Calculated properties

When zinc telluride (ZnTe) (space group F-43m, cubic) (+1.6% uniaxial strain along [111], other dimensions held) is calculated with DFT (PBEsol) (remark: without LO-TO splitting), the ω_max(Γ) is 178 1/cm. In experiments on unstrained ZnTe (zinc blende, F-43m), the highest zone-centre phonon is 177 cm⁻¹ (single crystal, 300 K, off-resonance Raman). We ran r2SCAN meta-GGA on ordered ZnSn0.5Ge0.5Sb2 (space group I-4, tetragonal) and found that its volume is 30 Å³ per atom.